Simulation summary

When PtHfS3Se (space group Cm, monoclinic) is calculated with r2SCAN+rVV10 (remark: without LO-TO splitting), the highest zone-center phonon frequency is 364 cm⁻¹.
We ran DFT-r2SCAN on Al5RhTi2 (space group Cmmm, orthorhombic) and found that its electron-phonon coupling constant λ is 0.352 and its electrons' mean free path at 300 K is 6.706 nm.
When In2Pd (space group P4/nmm, tetragonal) is calculated with r2SCAN+SOC (remark: doubtful: it includes the strain energy of another functional's geometry), the formation energy is -0.31 eV per atom.
When alpha-GeTe (space group R3m, rhombohedral) (-2.4% biaxial strain parallel to (10-10)) is calculated with DFT-r2SCAN (remark: without LO-TO splitting), the highest zone-center phonon frequency is 163 cm⁻¹. Experiment gives unstrained GeTe (rhombohedral ferroelectric, R3m) a highest zone-centre phonon of 127 cm⁻¹ (Raman scattering).
When PtRu (space group I41/amd, tetragonal) is calculated with DFT-r2SCAN, the resistivity at 300 K is 10.9 μΩ cm.
We ran DFT-PBEsol on Y2Rh2PbSi (space group Imma) and found that its density of states within about 0.4 eV of the Fermi level is 0.704 states/eV per atom, its shear modulus (Hill average) is 43.46 GPa, its Young's modulus (Hill average) is 112.8 GPa, its highest zone-centre vibration of the computed cell is 313.7 cm⁻¹, its energy of mixing from YRhSi and YRhPb in the P4/nmm structure is 58.99 meV/atom and its Poisson's ratio (Hill average) is 0.298.
When Zr2N2O (space group I4/mmm, tetragonal) is calculated with vdW-DF3-opt1, the bulk modulus is 155 GPa.
When AlZnBa2 (space group R3m, rhombohedral) is calculated with DFT-HSE06, the volume is 42.6 Å³ per atom.
We ran DFT-PBEsol on Nb4Ta3Mo2 (space group P-3m1) and found that its volume is 17.0 Å³ per atom.
When ZnKP (space group P63/mmc, hexagonal) is calculated with r2SCANh, the computed smallest direct gap is 1.855 eV.
We ran HSE03 on SnFeMn2 (space group F-43m, cubic) (remark: without LO-TO splitting) and found that its highest zone-center phonon frequency is 198 cm⁻¹.
When Ca5Bi2O2 (space group P4/mmm) is calculated with MACE-MPA-0 (machine-learned potential), the elastic constant C44 is 32.15 GPa, the highest zone-centre vibration of the computed cell is 386.2 cm⁻¹, the Poisson's ratio (Hill average) is 0.235, the longitudinal speed of sound in a polycrystal is 4.156 km/s, the transverse speed of sound in a polycrystal is 2.447 km/s and the elastic Debye temperature is 275.8 K.